Calculated properties

La$_4$Ti$_3$O$_{12}$ [R-3], +2.4% biaxial strain in the (11-20) plane by HISS → calculated energy band gap 5.24 eV [lab value: La4Ti3O12 (R-3): optical gap 3.9 eV (at an unstated temperature, from a diffuse-reflectance Tauc plot, on a powder)]
BaSr3Ga4Si4 [P-6m2] by DFT-PBEsol → DOS near E$_F$ (about ±0.4 eV) 0.393 states/eV per atom, Voigt–Reuss–Hill shear modulus 43.14 GPa, VRH Young's modulus 103.4 GPa, c$_{11}$ 135.8 GPa, c$_{12}$ 39.33 GPa, c$_{13}$ 25.10 GPa